Calculated properties

CsNiI3 [P63/mmc] by r²SCAN => net magnetization 0.00 μB per atom
nickel phosphorus trisulfide [C2/m], uniaxial strain ∥ [100]: +0.5% by LDA => net magnetization 0.00 μB per atom
ordered RuCo2In0.5Al0.5 [R-3m] by GGA-PBE => net magnetization 1.08 μB per atom
V2HfMoSe8 [Cmmm] by LDA => net magnetization 0.14 μB per atom
BaCuFeAs2 [F222], fixed BaAgFeAs2 cell by RPBE => net magnetization 0.00 μB per atom
Fe3In [Pm-3m], fixed Pt3In cell by rSCAN => net magnetization 2.09 μB per atom
La3TiAl2O9 [Cmmm] by WC => net magnetization 0.06 μB per atom
Zr2Fe3Ge [P6_3/mmc], biaxially strained by -1.2% in the (0001) plane by r²SCAN => net magnetization 0.74 μB per atom
Pb2FeCoO6 [Fm-3m], at a pressure of 8 GPa by vdW-DF-cx => net magnetization 0.44 μB per atom
SmB5P [P4mm] by GGA-PBE => net magnetization 0.84 μB per atom
Fe2CoNi [P4/mmm] by LDA => net magnetization 1.85 μB per atom
L12 AlCo3 by GGA-PBEsol => net magnetization 0.96 μB per atom
TiCuBi [P6_3/mmc] by LDA => net magnetization 0.16 μB per atom
Gd2Au2GaSb [P-6m2] by PBE+U => net magnetization 2.42 μB per atom
NbCo [Pm-3m] by AM05 => net magnetization 0.00 μB per atom
MgFeCr4O8 [Imm2], uniaxial strain ∥ [100]: +0.75% by GGA-PBE => net magnetization 0.29 μB per atom
BiVTe4 [P-6m2] by PBE+D3(BJ) => net magnetization 0.14 μB per atom
CdCl2-type nickel chloride, biaxially strained by +1% in the (0001) plane by rev-vdW-DF2 => net magnetization 0.67 μB per atom
FeCo4Ni [P3m1], biaxially strained by +1% in the (0001) plane by optB88-vdW => net magnetization 1.58 μB per atom
L12 Pt3Fe [Pm-3m] by GGA-PBE (remark: not the ground state) => net magnetization 1.09 μB per atom; vs lab value: Fe0.25Pt0.75 (alloy, Fm-3m): saturation moment per atom = 0.94 μB (4.2 K, magnetization)
FeNiO2 [P4/mmm], biaxially strained by -1.5% in the (001) plane by GGA-PBE => net magnetization 1.50 μB per atom
antifluorite potassium hexabromorhenate [Fm-3m], biaxially strained by -1.2% in the (001) plane by r²SCAN (remark: not the ground state) => net magnetization 0.33 μB per atom
nickel orthotellurate [R3], ferromagnetically ordered by mBJ => net magnetization 0.60 μB per atom
PdPt2Ni2 [Imm2] by GGA-PBE => net magnetization 0.51 μB per atom
BiFe2AlO6 [R3], biaxially strained by -1.5% in the (0001) plane by GGA-PBE => net magnetization 0.00 μB per atom
Ta4Co6RuCu [Cm] by vdW-DF => net magnetization 0.16 μB per atom
SnFe3Mn4O12 [Im-3] by r²SCAN => net magnetization 0.00 μB per atom
VSn2S3Se3 [P3m1], biaxially strained by -1% in the (0001) plane by LDA => net magnetization 0.11 μB per atom
cubic Laves phase ScCo2 by GGA-PBEsol => net magnetization 0.58 μB per atom
BaVO2S [Pmm2], uniaxial [010] strain of +2.25%, laterally clamped by rev-vdW-DF2 => net magnetization 0.17 μB per atom
NaMnGeO4 [Cmcm] by r²SCAN => net magnetization 0.57 μB per atom
NaMnP [P4/nmm] by GGA-PBEsol => net magnetization 0.43 μB per atom